r2SCAN+rVV10 gives lead vanadium oxide (PbV2O6) (C2/m, No. 12) an electrons per atom (filled shells, Pb 6s) of 1.8, a band centre from the valence band top (filled shells, Pb 6s) of -4.94 eV, an electrons per atom (filled shells, Pb 6p) of 0.8, a band centre from the valence band top (filled shells, Pb 6p) of -3.58 eV, an electrons per atom (filled shells, V 3d) of 2.9 and a band centre from the valence band top (filled shells, V 3d) of -3.59 eV.

DFT-r2SCAN gives ytterbium cobalt phosphide (YbCo5P3) (Pnma, No. 62) a volume of 11.9 Å³ per atom.

r2SCAN+rVV10 predicts that C8H8CuN14O4 (P2_1/c, No. 14) has a net magnetic moment of 0.00 μB per atom.

DFT-r2SCAN gives silver silicide (Ag8Si) (I4/mmm, No. 139) a reflectance (450 nm) of 68 %, a reflectance (550 nm) of 79 %, a reflectance (633 nm) of 82 % and a reflectance (650 nm) of 83 %.

r2SCAN+U+rVV10 gives cesium lead manganese chloride (Cs2PbMnCl6) (Fm-3m, No. 225) a formation energy of -1.87 eV per atom.

r2SCAN+rVV10 gives C9H8N2S5 (P-1, No. 2) a volume of 12.7 Å³ per atom. When it is measured, the volume is 13.12 Å³/atom (120 K, diffraction).

r2SCAN+rVV10 predicts that Ag1 Hg1 I1 S1 (Pmma, No. 51) has an electron mass (along a) of 0.26 m_e, an electron mass (along c) of 0.28 m_e and an electron mass (along b) of 0.40 m_e.

DFT-r2SCAN predicts that B2 Ir5 Sc2 Si1 (P4/mbm, No. 127) has a calculated band gap with spin-orbit coupling of 0.00 eV.

r2SCAN+U+rVV10 predicts that silver manganese chloride (AgMn5Cl12) (C2/m, No. 12) has an electron mass (at 2° from a) of 6.3 m_e and an electron mass (along b) of 18 m_e.

DFT-r2SCAN predicts that 99Ru Mössbauer spectroscopy of intermetallic La2Y3Ru2 (C2/m, No. 12) has an isomer shift against Ru metal (Ru) of 0.17 mm/s, a quadrupole coupling (Ru) of -0.63 mm/s, a field gradient Vzz (Ru) of -8.20 ×10²¹ V/m² and a field gradient's asymmetry (Ru) of 0.26.

DFT-r2SCAN gives intermetallic La2Au4Zn3Sn (P-4m2, No. 115) a plasma frequency of 3.85 eV, a rms Fermi velocity of 4.80 ×10⁵ m/s, a resistivity times mean free path of 16.8 ×10⁻¹⁶ Ω m², a lowest plasma frequency of 2.15 eV, a highest plasma frequency of 4.47 eV and a resistivity times mean free path along best axis of 12.5 ×10⁻¹⁶ Ω m².

r2SCAN+rVV10 gives cesium uranium selenide (Cs4USe5) (I4, No. 79) a nearest neighbours (U–Se) of 2.62 Å and a nearest neighbours (Cs–Se) of 3.49 Å.